Computed values

- TiNiCuAl (F-43m): PET-OMat-S (machine-learned potential) bulk elastic modulus 147 GPa
- Co$_{4}$Ir$_{3}$ (R3m): MACE-MPA-0 (machine-learned potential) bulk elastic modulus 266 GPa
- calcium zirconium trioxide (CaZrO$_{3}$) (Cmcm): DFT-PBEsol bulk elastic modulus 145 GPa; vs observed: CaZrO3 (Pnma): bulk modulus 154 GPa (high-pressure diffraction)
- Pt$_{2}$SnS$_{2}$Se$_{4}$ (C2/m): rVV10 bulk elastic modulus 45 GPa
- MgHgSe2 (Cm): MACE-MPA-0 (machine-learned potential) bulk elastic modulus 41 GPa
- SnInAg (F-43m): WC bulk elastic modulus 63 GPa
- ZrAuAgK$_{2}$Te$_{4}$ (C222): DFT-r2SCAN bulk elastic modulus 22 GPa
- Ag$_{2}$CaGeS$_{4}$ (I222): PET-OMAD-S (machine-learned potential) bulk elastic modulus 47 GPa
- MgBaO$_{2}$ (P3$_{1}$21): rigid-ion Morse (force field) bulk elastic modulus 69 GPa
- Hf2TiRu4Al (Pmmm): DFT-PBEsol bulk elastic modulus 220 GPa
- CrFe4Ir4 (I4/mmm): MACE-MPA-0 (machine-learned potential) bulk elastic modulus 202 GPa
- Zn$_{3}$BeS$_{2}$Se$_{2}$ (R3m): SevenNet-0 (machine-learned potential) bulk elastic modulus 68 GPa
- Ru$_{2}$Os$_{3}$CrV$_{6}$ (Immm): DFT-r2SCAN bulk elastic modulus 288 GPa
- Ga$_{6}$PSb$_{3}$As$_{2}$ (C2): PET-OMat-S (machine-learned potential) bulk elastic modulus 53 GPa
- ordered Ta$_{0.25}$Nb$_{0.75}$Ru (P4/mmm): PET-OMAD-S (machine-learned potential) bulk elastic modulus 231 GPa
- Zn$_{3}$PtCa (Cmcm): DFT-PBEsol bulk elastic modulus 80 GPa
- Pt$_{6}$RhCo$_{3}$La$_{2}$ (C2/m): DFT-r2SCAN (remark: not the ground state) bulk elastic modulus 164 GPa
- Al$_{7}$Co$_{2}$Fe$_{2}$ (C2/m): PET-OMat-S (machine-learned potential) bulk elastic modulus 130 GPa
- Pt$_{4}$La$_{3}$Ge$_{2}$ (C2/m): DFT-PBEsol bulk elastic modulus 104 GPa
- WTaN (P4/nmm): DFT-PBEsol bulk elastic modulus 344 GPa
- MoTa$_{8}$ (I4/mmm): EAM (force field) bulk elastic modulus 198 GPa
- CaCs$_{2}$Cl$_{2}$I$_{2}$ (I4/mmm): DFT-PBEsol bulk elastic modulus 16 GPa
- PtRh$_{2}$Sc$_{3}$ (P4/mmm): DFT-PBEsol bulk elastic modulus 152 GPa
- SnZn$_{2}$GeAsSb$_{3}$ (P1): PET-OMat-S (machine-learned potential) bulk elastic modulus 44 GPa